YBiO4 in P2/c by hybrid DFT (HSE06) => computed minimum direct band gap 2.21 eV, computed band gap including spin-orbit coupling 2.19 eV
Nd5CSe4 in #12 by DFT (r2SCAN) (remark: 4f moments left out) => net spin moment 0.00 μ_B/atom
NbZr2N3 in #139 by DFT (r2SCAN) => V/N 11.6 Å³ per atom
Cu15O16 in #12, (100) face by DFT (r2SCAN) => work function Φ 6.32 eV
Ba6Sr4Ac2Cu3O6N6 in Immm by DFT (r2SCAN) => rigidity modulus 34 GPa, Young's modulus of elasticity 90 GPa
Au7Cu11Si2 in #5, (010) face by DFT (r2SCAN) => specific surface energy 1.21 J/m²
NbAg8P7N16 in #5, (100) face by DFT (r2SCAN) => specific surface energy 1.71 J/m²
CsLaSi2Te2O12 in P-3 by DFT (PBEsol) => computed minimum direct band gap 3.55 eV
PdLaAsO in #129 by DFT (r2SCAN) => formation energy -2.08 eV per atom
quadruple perovskite Mn4Cu3CeO12 by DFT (r2SCAN) => rigidity modulus 102 GPa, Young's modulus of elasticity 262 GPa
delafossite LuAgO2 in R-3m by DFT (r2SCAN) => rigidity modulus 34 GPa, Young's modulus of elasticity 92 GPa
UCa3Si2O10 in #12 by hybrid DFT (HSE06) => computed band gap 3.92 eV
Hf6K2N3S6 in #162, (0001) face by DFT (r2SCAN) => work function Φ 1.60 eV
Fe2Ba2O5 in #74 by r2SCAN+U => largest atom-resolved magnetic moment 3.96 μ_B, μ_0M_s 0.00 T, lowest energy among non-FM spin configurations, referenced to FM -268 meV per magnetic atom; vs measured: BaFeO2.5 (monoclinic vacancy-ordered perovskite, P21/c): ordered moment = 4.2 μB (for Fe, 300 K, neutron powder diffraction)
PtHgS2 in #14 by hybrid DFT (HSE06) => computed band gap 2.05 eV
GaAu in #194, no spin by DFT (r2SCAN) => density ρ 11.75 g/cm³, cohesive energy 3.26 eV per atom, D(E_F) 0.315 per eV per atom
PoO2 in #225 by hybrid DFT (HSE06) => computed minimum direct band gap 4.19 eV
Sn5O6 in #15 by DFT (r2SCAN) => formation energy -1.48 eV per atom
GaFeCdCaO5 in #19 by DFT (r2SCAN) => largest atom-resolved magnetic moment 3.79 μ_B, μ_0M_s 0.00 T, lowest energy among non-FM spin configurations, referenced to FM -229 meV per magnetic atom
HfN in #194 by DFT (PBEsol) => computed band gap 0.00 eV; vs measured: HfN (Fm-3m): band gap = 0 eV (a metal, no gap)
KLaHf2O6 in P21/m by hybrid DFT (HSE06) => computed minimum direct band gap 5.35 eV, computed band gap including spin-orbit coupling 5.21 eV, density ρ 7.59 g/cm³, ΔE vs. competing phases 152 meV atom⁻¹
Mn2GeO6 in #162 by hybrid DFT (HSE06) => computed band gap 3.01 eV
Cd4Ti4B7 in #164 by DFT (r2SCAN) => net spin moment 0.00 μ_B/atom
SrLi2O2 in #164 by DFT (r2SCAN) => net spin moment 0.00 μ_B/atom